Na2LiAg3C6 [R32] (+2.25% uniaxial strain along [11-20], other dimensions held) was studied in HSE06, where its calculated band gap equals 3.13 eV.

Within AM05, MnTa2 [I4/mmm] is found to have a calculated band gap of 0.00 eV.

Within HSE06, ZnMg2O3 [I4/mmm] (-1.6% uniaxial strain along [001]) is found to have a calculated band gap of 4.41 eV.

Mo2SrO4 [I41/amd] was studied in r²SCAN0, where its calculated band gap equals 3.84 eV.

Within HSE06, Sn2Ag [Fm-3m] (on the lattice of CuSn2) is found to have a calculated band gap of 0.00 eV.

delafossite silver aluminate [R-3m] (+1.5% biaxial strain in the (10-10) plane) was studied in HSE06, where its calculated band gap equals 2.64 eV. Measurements on unstrained AgAlO2 (R-3m) find an optical gap of 3.6 eV (powder, diffuse reflectance).

Zn2HgTeSe2 [Imm2] was studied in HISS, where its calculated band gap equals 1.31 eV.

Sr2CaSnTe2Se2 [P2/m] was studied in HSE06, where its calculated band gap equals 2.30 eV.

Within TASK, Cu4SnSb10 [R3m] is found to have a calculated band gap of 0.35 eV.

Within HSEsol+SOC, BeHgMgS3 [Imm2] (-4.5% biaxial strain in the (001) plane, other dimensions held) is found to have a calculated band gap of 2.77 eV.

CdZnMg2Te4 [Pm] (-1.2% biaxial strain in the (001) plane) was studied in SCAN, where its calculated band gap equals 1.88 eV.

Be2Si2PSb3 [C2] was studied in HSE12s, where its calculated band gap equals 1.02 eV.

RuAl2 [Fddd] (at 3 GPa) was studied in r²SCAN, where its calculated band gap equals 0.17 eV. Measurements on RuAl2 (Fddd) at ambient pressure find a band gap of 0.3 eV (polycrystal, 95% dense, Arrhenius fit of resistivity above 500 K).

Within HSE06, CdAs2 [I4122] (+1.6% uniaxial strain along [001]) is found to have a calculated band gap of 0.73 eV. As measured, unstrained CdAs2 (tetragonal, I4122) has a band gap of 1.0 eV.

Within mTASK, Cs2NaLiTe2 [P-4m2] is found to have a calculated band gap of 4.82 eV.

AlInAsSb [Pmm2] (-1.2% biaxial strain in the (100) plane) was studied in GW (G0W0 from HSE06), where its calculated band gap equals 1.25 eV.

Zr3GeO8 [I-42m] (+2.25% shear strain between [001] and [110]) was studied in HISS, where its calculated band gap equals 6.62 eV.

ZnBeSe2 [I-42d] (+1.5% shear strain between [110] and [001]) was studied in HSE06, where its calculated band gap equals 3.56 eV.

Ni2CoSc3 [P4/mmm] was studied in LDA, where its calculated band gap equals 0.00 eV.

Within MGGAC, LiZnPO4 [I-4] is found to have a calculated band gap of 5.29 eV.

Within HSE06, Mo2Al3 [C2/m] is found to have a calculated band gap of 0.00 eV.

CdBaBO3F [P-6] was studied in r²SCAN0, where its calculated band gap equals 5.36 eV.

Mg5CaP4 [P-3m1] (+1.6% biaxial strain in the (0001) plane) was studied in DD-r²SCANH, where its calculated band gap equals 2.17 eV.

Pt3V [Fmmm] was studied in r²SCAN, where its calculated band gap equals 0.00 eV.

Within HSE06, Mg5S4Te [I-4m2] (-2% biaxial strain in the (001) plane) is found to have a calculated band gap of 2.35 eV.

Cu3Ba [R-3m] was studied in r²SCAN, where its calculated band gap equals 0.00 eV.

Within r²SCAN, ScHfZnGa [P4mm] is found to have a calculated band gap of 0.00 eV.

hafnium indium carbide (Hf2InC) [R3m] was studied in HSE03, where its calculated band gap equals 0.00 eV. When Hf2InC (211 MAX phase, P63/mmc) is measured, the band gap is 0 eV (a metal, no gap).

Within HSE06, CrV2Nb3 [Cmmm] (+1.2% biaxial strain in the (001) plane) is found to have a calculated band gap of 0.00 eV.

Within evGW0@r²SCAN, HfO2 [Pca21] (-4.5% uniaxial strain along [001], other dimensions held) is found to have a calculated band gap of 6.47 eV. In experiments on unstrained HfO2 (monoclinic, P21/c), the band gap is 6.0 eV (approximate).

Cd5MgS4Se2 [P-3m1] was studied in GGA-PBEsol, where its calculated band gap equals 0.00 eV.

ZnAu [Pnma] was studied in GGA-PBEsol, where its calculated band gap equals 0.00 eV. Measurements on ZnAu (CsCl type, Pm-3m) find a band gap of 0 eV (a metal, no gap).